{"formula": "MgZn2O3", "sg": "Cm", "case": "neutral Zn vacancy (site 2 of 4), 24-atom cell", "xc": "LDA", "calculated largest spacing between adjacent energy levels near the Fermi level [eV]": 1.695, "calculated electronic gap between occupied and empty levels [eV]": 0.000, "experiment": "MgZn2O3 (alloy, P63mc): band gap = 3.99 eV (film, optical transmission)"}
{"formula": "InAlO3", "sg": "C2/m", "xc": "r2SCAN+D3(BJ)", "calculated largest spacing between adjacent energy levels near the Fermi level [eV]": 2.978, "calculated electronic gap between occupied and empty levels [eV]": 2.978}